r²SCAN gives a Rb substitutional on Fr in AgMoFr2Br6 (space group Fm-3m) (sublattice concentration 1/8) a total magnetic moment per cell of 12 μ_B and a maximum spin magnetic moment on a single atom of 2.532 μ_B. TM predicts that Sn substituting for Hf in HfB2 (space group P-3m1) (1 in 18) has an average DOS within approximately ±0.4 eV of the Fermi level of 0.115 states/eV per atom. HSE06 gives the (11-20) InAuPd2Sc4 surface (space group R-3m) (thickness t = 7.1 Å) an average DOS within approximately ±0.2 eV of the Fermi level of 0.655 states/eV per atom. v2-sregTM gives a neutral vacant Al site in AlZnHf4N2 (space group P-6m2) (supercell size: 32 atoms) an average DOS within approximately ±0.4 eV of the Fermi level of 0.427 states/eV per atom. WC predicts that Zr2HfN3 (space group P21/m) has an average DOS within approximately ±0.4 eV of the Fermi level of 0.318 states/eV per atom. HSE06 gives RuFe2B3 (space group R32) a V/N of 8.6 Å³ per atom. PBEsol gives the (101) rutile WO2 surface (thickness t = 7.1 Å) a theoretical energy gap of 0.00 eV. PBEsol predicts that a neutral Ta antisite on the Fe site in FeMo4Ta5 (space group P4/mmm) (supercell size: 40 atoms) (remark: doubtful) has a total magnetic moment per cell of 0.809 μ_B. rVV10 predicts that Al2VCl8 (space group C2/c) has a maximum spin magnetic moment on a single atom of 2.552 μ_B. Experiment gives PuBi (Fm-3m) an ordered moment of 0.5 μB (for Pu). LDA predicts that PuBi (space group Fm-3m) (remark: not the ground state) has an average DOS within approximately ±0.2 eV of the Fermi level of 5.192 states/eV per atom, a mean Fermi speed of 0.590 10⁵ m/s, a spin polarization ratio near the Fermi energy of 96.85 % and a maximum spin magnetic moment on a single atom of 5.046 μ_B. MS1 predicts that Cd substituting for Ag in Pd5AgSi (space group P4/mmm) (1 in 4) (remark: doubtful: it includes the strain energy of another functional's geometry) has a substitution energy E_sub of -0.92 eV. AM05 predicts that Cd2ZnMg3S3Se3 (space group Cm) has a theoretical energy gap of 1.80 eV. PBEsol predicts that a Se substitutional on S in Cu2CaGeS4 (space group I-42m) (sublattice concentration 1/16) has a substitution energy E_sub of 0.32 eV. HSE06 predicts that W3Mg6O14N (space group P1) (widely separated impurity pair) (remark: doubtful: the reference from which the result counts may be unsound) has a pair association energy (negative favors association) of 0.344 eV. HSE06 predicts that the (11-20) Al3GaPSb3 surface (space group R3m) (thickness t = 10.6 Å) has an E_vac − E_VBM of 5.32 eV. r²SCAN predicts that a neutral vacant Y site (site 1 of 2) in Sc4Y3N7 (space group R-3m) (supercell size: 42 atoms) (remark: doubtful: the moment doesn't fit the electron count, so bands are partly filled on this k-mesh) has a total magnetic moment per cell of 1.875 μ_B and a maximum spin magnetic moment on a single atom of 0.377 μ_B. HSE06 predicts that the (001) CuPt surface (space group I41/amd) (thickness t = 3.8 Å) has an average DOS within approximately ±0.2 eV of the Fermi level of 0.603 states/eV per atom. LDA gives the (010) Sc6SiSe3S2 surface (space group C2/m) (thickness t = 16.8 Å) a theoretical energy gap of 0.00 eV. HSE06 gives the (11-20) Ag2Ba2AsSb surface (space group P-6m2) (thickness t = 7.0 Å) a theoretical direct band gap of 0.590 eV. MACE-MPA-0 (machine-learned potential) gives RuCo2NiRh2Al6 (space group Pmm2) a formation energy per atom of -0.79 eV/atom. HSE12s gives the (11-20) NiFe2Mn surface (space group P3m1) (thickness t = 3.7 Å) an average DOS within approximately ±0.2 eV of the Fermi level of 0.294 states/eV per atom, a spin polarization ratio near the Fermi energy of 0.10 % and a maximum spin magnetic moment on a single atom of 4.442 μ_B. PBEsol+DMFT predicts that a neutral Li vacancy (site 2 of 2) in Li2AgMnCl6 (space group P1) (30-atom cell) has a largest paramagnetic-state d-shell local moment at long times of 4.207 μ_B and an instantaneous d-shell moment (maximum over sites) of 4.295 μ_B. r²SCAN gives an Au substitutional on Mn in Heusler GaMnCo2 (sublattice concentration 1/8) a substitution energy E_sub of 1.43 eV. r²SCAN+SOC predicts that a neutral vacant Ti site (11-fold site) in AuTi6As2 (space group P31m) (supercell size: 27 atoms) (remark: doubtful: a label or description may not fit the structure that was computed) has an average DOS within approximately ±0.4 eV of the Fermi level of 0.839 states/eV per atom.